Q: What does hybrid DFT (HSE06) give for BaLaAl2Ge2 in P-3m1?
A: The density of electronic states g(E) within roughly 0.2 eV on either side of the Fermi level is 0.397 states/eV per atom.

Task: estimate the DFT (r2SCAN) result for irarsite (IrAsS) in P213.
Answer: low-frequency dielectric constant 16.9

Task: estimate the DFT (r2SCAN) result for Co2AgAl in P3m1.
Answer: density of electronic states g(E) within roughly 0.2 eV on either side of the Fermi level 0.436 states/eV per atom, ⟨v_F⟩ 4.274 10⁵ m/s, spin polarisation near the Fermi level -35.41 % and largest on-site spin moment 2.080 μ_B

Q: What does HSE06+BSE give for scheelite-type YVO4 in I41/a?
A: The binding energy of the lowest zero-momentum exciton is 0.996 eV, the lowest bright exciton energy is 3.850 eV and the RI at 589 nm (incl. excitons) is 2.281.
Measurements on YVO4 (tetragonal, I41/amd) find a refractive index of 2.1 (single crystal, average index).

Q: What does hybrid DFT (HSE06) give for V3Cu2 in I4/mmm (6 GPa)?
A: The mean atomic volume is 12.2 Å^3/atom.

Task: estimate the DFT-PBEsol result for Cu2TiF6 in P-31m (remark: doubtful: the cell is unstable against strain in DFT).
Answer: second-order elastic constant C11 95.49 GPa, second-order elastic constant C12 83.32 GPa, second-order elastic constant C13 84.91 GPa, second-order elastic constant C33 122.9 GPa and second-order elastic constant C44 -32.95 GPa

Q: What does DFT (r2SCAN) give for Ta3VCr8 in P-4m2?
A: The density of electronic states g(E) within roughly 0.4 eV on either side of the Fermi level is 1.014 states/eV per atom.

Task: estimate the DFT-PBEsol result for CoWF6 in R-3 (remark: without LO-TO splitting).
Answer: highest phonon wavenumber at q = 0 (without LO–TO splitting) 578 1/cm

Task: estimate the PBEsol+D3(BJ) result for Li2CaTiO4 in I-42m.
Answer: second-order elastic constant C13 57.85 GPa, second-order elastic constant C33 100.0 GPa, second-order elastic constant C44 33.83 GPa, Voigt-Reuss-Hill Poisson ratio ν_VRH 0.330, aggregate compressional wave velocity V_P 6.604 km s⁻¹ and isotropic aggregate V_S 3.326 km s⁻¹

Task: estimate the SOGGA result for RuPdAs in F-43m.
Answer: bulk modulus B 211 GPa

Q: What does hybrid DFT (HSE06) give for Hf3NiN in Cmcm?
A: The mean atomic volume is 15.6 Å^3/atom.

Q: What does DFT-PBEsol give for Y4Zr3ScP4 in C2/m?
A: The aggregate compressional wave velocity V_P is 5.838 km s⁻¹, the isotropic aggregate V_S is 3.374 km s⁻¹ and the Debye temperature derived from elastic moduli is 410.2 K.

Q: What does rMS-RPBEl give for Ti6Te3Se in Amm2?
A: The density of electronic states g(E) within roughly 0.4 eV on either side of the Fermi level is 0.741 states/eV per atom.

Task: estimate the hybrid DFT (HSE06) result for Ce3SnO8 in Pm-3m.
Answer: mean atomic volume 12.6 Å^3/atom

Q: What does DFT-PBEsol give for Cd2Zn3S2Se3 in Imm2 (-2.25% uniaxial strain along [010])?
A: The minimum optical phonon frequency ω_min at the Γ point (imaginary modes negative) is 32.43 1/cm.

Task: estimate the DFT (LDA) result for Si3GeN4 in Pm.
Answer: hole effective mass m_h* harmonically averaged over directions 0.413 mₑ

Q: What does SevenNet-0 (machine-learned potential) give for hcp aluminum in P63/mmc (-1.6% [0001] uniaxial strain)?
A: The minimum optical phonon frequency ω_min at the Γ point (imaginary modes negative) is 126.2 1/cm.

Q: What does RS-DDH give for AlP in P42/mnm (+3% biaxial strain in the (100) plane)?
A: The calculated electronic band gap is 2.19 eV.
Experiment gives unstrained AlP (zincblende, F-43m) a band gap of 2.43 eV (300 K, indirect).

Task: estimate the optB86b-vdW result for HfAuIn in Cmcm (remark: doubtful: it includes the strain energy of another functional's geometry).
Answer: ΔH_f -0.35 eV atom⁻¹

Task: estimate the hybrid DFT (HSE06) result for LiLuPdSn in F-43m (on the lattice of LiLuNiSn) (remark: without LO-TO splitting).
Answer: highest phonon wavenumber at q = 0 (without LO–TO splitting) 382 1/cm

Task: estimate the DFT (r2SCAN) result for NaSrInF6 in P312 (10 GPa) (remark: without LO-TO splitting).
Answer: highest phonon wavenumber at q = 0 (without LO–TO splitting) 553 1/cm

Q: What does DFT (r2SCAN) give for AgCNS in C2/c (applied [010]–[100] shear of +4.5%) (remark: doubtful: it relaxed to a cell whose proportions differ from the given one's by over 8%)?
A: The minimum optical phonon frequency ω_min at the Γ point (imaginary modes negative) is 22.95 1/cm, the mean clamped-ion dielectric constant is 4.408 and the mean long-wavelength refractive index is 2.099.

Task: estimate the DFT-PBEsol result for MgZr2Rh in P4mm.
Answer: mean atomic volume 19.2 Å^3/atom

Task: estimate the PET-MAD-S 1.6 (machine-learned potential) result for Nb3C2 in C2/m.
Answer: arithmetic mean of the Voigt and Reuss shear moduli 108.3 GPa, Young's modulus (Voigt–Reuss–Hill average) 279.0 GPa, Voigt-Reuss-Hill Poisson ratio ν_VRH 0.287, aggregate compressional wave velocity V_P 6.912 km s⁻¹, isotropic aggregate V_S 3.775 km s⁻¹ and Debye temperature derived from elastic moduli 530.0 K

Task: estimate the OFR2 result for YNiB2 in Amm2.
Answer: density of electronic states g(E) within roughly 0.2 eV on either side of the Fermi level 0.630 states/eV per atom and ⟨v_F⟩ 2.678 10⁵ m/s

Task: estimate the DFT (r2SCAN) result for SrNb2O6 in C2/m.
Answer: density 4.631 g/cc, mean NN distance 1.937 Å, lattice parameter along the a axis 9.989 Å, lattice constant b 3.869 Å, length of lattice vector c 7.540 Å and angle between the a and c axes of the conventional cell 114.6 °
As measured, SrNb2O6 (monoclinic, P21/c) has a density of 5.11 g/cm³ (298 K).

Q: What does DFT (r2SCAN) give for L12 NbIr3 (+2% [111] uniaxial strain) (remark: without LO-TO splitting)?
A: The highest phonon wavenumber at q = 0 (without LO–TO splitting) is 177 1/cm.

Task: estimate the PET-OMat-S (machine-learned potential) result for GaAl2N3 in P63mc (biaxial ε_∥ = +1%, (0001) plane).
Answer: elastic strain energy 2.930 meV atom⁻¹ and mean in-plane normal stress in the tension-positive convention 4.188 GPa

Q: What does PET-OMAD-S (machine-learned potential) give for CuInSe2 (copper indium diselenide) in R3m (remark: without LO-TO splitting)?
A: The highest phonon wavenumber at q = 0 (without LO–TO splitting) is 229 1/cm.
Measurements on CuInSe2 (I-42d) find a highest zone-centre phonon of 212 cm⁻¹ (unpolarised far-infrared reflectivity).

Q: What does DFT-PBEsol give for CdInAlSe4 in I-4?
A: The bulk modulus B is 32 GPa.

Task: estimate the DFT-PBEsol result for La2Mn2O3S2 in I4/mmm (remark: not the ground state).
Answer: isotropic aggregate V_S 2.225 km s⁻¹ and Debye temperature derived from elastic moduli 297.4 K

Task: estimate the r2SCAN+D4 result for Na8SF6 in R-3.
Answer: mean atomic volume 15.4 Å^3/atom